GGA-PBEsol predicts that Ca$_3$Ag$_3$PAs$_2$ in P$\bar{6}$ (remark: doubtful) has a VRH shear modulus G of 44.11 GPa, a Hill-averaged Young's modulus of 110.1 GPa, an elastic stiffness constant C$_{11}$ of 127.0 GPa, an elastic stiffness constant C$_{12}$ of 40.56 GPa, an elastic stiffness constant C$_{13}$ of 48.22 GPa and an elastic stiffness constant C$_{33}$ of 129.5 GPa.

GGA-PBEsol gives Al$_8$C$_3$Sn$_3$ in C2/m a shortest Sn–neighbor distance in the first coordination shell of 2.683 Å and a longest Sn–neighbour distance in the first coordination sphere of 3.288 Å.

PET-MAD-S 1.6+D3(BJ) (machine-learned potential) predicts that SrPbTi$_2$O$_6$ in I4mm (-0.75% uniaxial strain parallel to [100]) has a cell volume per atom of 12 Å3/atom.

PET-MAD-S 1.6 (machine-learned potential) gives hcp Ru in P63/mmc a VRH shear modulus G of 153.3 GPa, a Hill-averaged Young's modulus of 385.1 GPa, an elastic stiffness constant C$_{11}$ of 470.8 GPa, an elastic stiffness constant C$_{12}$ of 158.7 GPa, an elastic stiffness constant C$_{13}$ of 137.4 GPa and an elastic stiffness constant C$_{33}$ of 563.0 GPa. Experimentally, it has a shear modulus of 172 GPa, a Young's modulus of 412 GPa, a C11 of 576.3 GPa (hexagonal, single crystal, 293 K, ultrasonic), a C12 of 188 GPa, a C13 of 168.2 GPa (hcp, single crystal, 298 K) and a C33 of 633.7 GPa (hcp, single crystal, 173 K).

LDA predicts that CdSiN$_2$ in R3m has an elastic stiffness constant C$_{44}$ of 48.81 GPa.

MACE-MPA-0 (machine-learned potential) predicts that zinc-blende ZnSe in F-43m (+3% biaxial strain in the (001) plane) (remark: without LO-TO splitting) has a highest-frequency Γ mode without LO–TO splitting of 184 cm^-1. Experiment gives unstrained ZnSe (zinc blende, F-43m) a highest zone-centre phonon of 205 cm⁻¹ (powder, 300 K, Raman scattering).

GGA-PBE predicts that TaW$_3$Si$_8$ in Pmmm has a longest W–neighbour distance in the first coordination sphere of 2.661 Å.

PET-MAD-S 1.6 (machine-learned potential) predicts that Mg$_4$Cl$_5$F$_3$ in P$\bar{4}$3m (remark: without LO-TO splitting) has a highest-frequency Γ mode without LO–TO splitting of 362 cm^-1.

SevenNet-0 (machine-learned potential) gives InGa$_2$AlSb$_4$ in Pmm2 a lowest zone-center optical phonon frequency (negative if imaginary) of 40.61 cm^-1.

GGA-PBE gives Au in Fm-3m a cell volume per atom of 18 Å3/atom. Experimentally, Au (Fm-3m) has a volume of 16.88 Å³/atom (293 K, diffraction).

r²SCAN predicts that GdYP$_2$ in R$\bar{3}$m has an electronic DOS in a window of about ±0.2 eV centered on the Fermi energy of 0.073 states/eV per atom, a spin polarization near E$_F$ of 36.58 % and a max. atomic spin moment m$_s$ of 7.006 μB.

MACE-MPA-0+D3(BJ) (machine-learned potential) gives TiCSi$_2$O$_8$ in P3 a lowest zone-center optical phonon frequency (negative if imaginary) of -105.0 cm^-1.

PET-MAD-S 1.6 (machine-learned potential) gives CsPbIClBr in Pmmm a cell volume per atom of 43 Å3/atom.

GGA-PBEsol predicts that Ag$_2$TaNbO$_6$ in R3 has a unit cell dimension a of 5.479 Å, a lattice parameter c of 13.83 Å, a ρ$_{calc}$ of 8.115 g/cc, an average nearest-neighbor distance of 2.012 Å, a shortest Ag–neighbor distance in the first coordination shell of 2.354 Å and a longest Ag–neighbour distance in the first coordination sphere of 2.362 Å.

SCAN gives Nb$_3$WO$_8$ in P2/m (+1% equibiaxial strain in (001)) a computed electronic band gap of 0.0 eV.

PET-OMat-S+D3(BJ) (machine-learned potential) gives LaScBr$_4$Cl$_2$ in Pm (uniaxial strain ∥ [001]: +1.5%, transverse dimensions constant) an energy relative to the unstrained structure of 0.408 meV atom⁻¹ and a σ (uniaxial, tension positive) of 0.290 GPa.

PET-MAD-S 1.6 (machine-learned potential) predicts that Pb3STe2 in I4/mmm (-2.4% uniaxial strain along [001]) has an energy relative to the unstrained structure of 6.959 meV atom⁻¹ and a σ (uniaxial, tension positive) of -2.990 GPa.

SevenNet-0 (machine-learned potential) gives Sc$_2$O$_2$S in I4/mmm (remark: without LO-TO splitting) a highest-frequency Γ mode without LO–TO splitting of 600 cm^-1.

GGA-PBE gives Pt$_3$Cd$_3$SnSb in Pm (-1% equibiaxial strain in (100)) (remark: doubtful) an electronic DOS in a window of about ±0.2 eV centered on the Fermi energy of 0.280 states/eV per atom.

PET-OMat-S (machine-learned potential) gives YNbO4 in P21 (-3% biaxial strain in the (001) plane, other dimensions held) an energy relative to the unstrained structure of 28.48 meV atom⁻¹ and a mean in-plane normal stress in the tension-positive convention of -12.90 GPa.

PBE+D3(BJ) predicts that BiTaS$_2$Se$_2$ in P3m1 has a bulk modulus B of 40 GPa.

r²SCAN gives L10 NiFe in P4/mmm (+0.5% biaxial strain in the (001) plane) an electronic DOS in a window of about ±0.2 eV centered on the Fermi energy of 0.630 states/eV per atom, a Fermi velocity averaged over the Fermi surface of 4.820 10⁵ m/s, a spin polarization near E$_F$ of -53.52 %, a max. atomic spin moment m$_s$ of 2.923 μB, an energy relative to the unstrained structure of 0.150 meV atom⁻¹ and a mean in-plane normal stress in the tension-positive convention of 1.045 GPa. In experiments on unstrained Fe0.5Ni0.5 (alloy, Fm-3m), the ordered moment is 2.54 μB (single crystal, for Fe, 300 K, disordered, neutron scattering).

GGA-PBE gives LiSbSe$_2$ in I4$_1$/amd a formation enthalpy of -0.7 eV atom⁻¹.

revPBE gives Na$_4$Au$_3$ in Cmmm (+1% equibiaxial strain in (001)) an electronic DOS in a window of about ±0.2 eV centered on the Fermi energy of 0.259 states/eV per atom.